Computed values

## CdS3SeZn3 [P3m1]
HSE06@PBE results
calculated smallest direct gap: 1.718 eV

## Au3CdMn [P21/m]
r2SCAN meta-GGA results
energy of formation: -0.24 eV per atom

## GeHfRu [P-6m2], on the lattice of NbRuGe
MS-B86bl results
density of states within about 0.2 eV of the Fermi level: 0.705 states/eV per atom
mean Fermi velocity: 4.488 10⁵ m/s

## Ag4Al3 [I4mm], +2.4% biaxial strain in the (001) plane
r2SCAN meta-GGA results
volume: 16.8 Å³ per atom

## F6PtSr [Fm-3m], +4.5% biaxial strain in the (001) plane
r2SCAN meta-GGA results
volume: 22.2 Å³ per atom

## Cu2Fe [P21/m]
BEEF-vdW results
remark: not the ground state; doubtful: it includes the strain energy of another functional's geometry
energy of formation: 0.24 eV per atom

## CrNiPPt4 [P4/mmm]
r2SCAN meta-GGA results
energy of formation: -0.37 eV per atom

## CuInSn [R-3m]
PET-OMat-S (machine-learned potential) results
energy of formation: -0.01 eV per atom

## Sc2SeSi [R-3m], +1.5% uniaxial strain along [11-20]
r2SCAN meta-GGA results
density of states within about 0.2 eV of the Fermi level: 0.177 states/eV per atom
mean Fermi velocity: 5.478 10⁵ m/s
energy relative to the unstrained cell: 1.426 meV/atom
uniaxial stress, positive in tension: 1.549 GPa

## GaAl5SbAs5 [Pmm2]
DFT (PBEsol) results
mean electron mass: 0.19 electron masses

## BiS3Sc [R3c], +2% biaxial strain in the (0001) plane
r2SCAN meta-GGA results
remark: doubtful
mean electron mass: 0.77 electron masses

## Ba3Nb2SnO9 [P-3m1], +2% biaxial strain in the (10-10) plane
DFT (PBEsol) results
density of states within about 0.4 eV of the Fermi level: 0.289 states/eV per atom
energy relative to the unstrained cell: 9.674 meV/atom
mean in-plane stress, positive in tension: 5.780 GPa

## Fe4Ni5 [I4/mmm]
r2SCAN meta-GGA results
energy of formation: -0.08 eV per atom

## rutile O2V, +1.12% shear strain between [110] and [001]
PET-OMat-S (machine-learned potential) results
remark: doubtful: it relaxed to a cell whose proportions differ from the given one's by over 8%
energy relative to the unstrained cell: 0.431 meV/atom
shear stress: 1.248 GPa

## AsBeNa [P4/nmm]
HSE06 hybrid DFT results
volume: 17.2 Å³ per atom
lab value: AsBeNa (P63/mmc): volume = 18.85 Å³/atom (diffraction)

## CCr2 [Pnnm]
vdW-DF-cx results
calculated band gap: 0.00 eV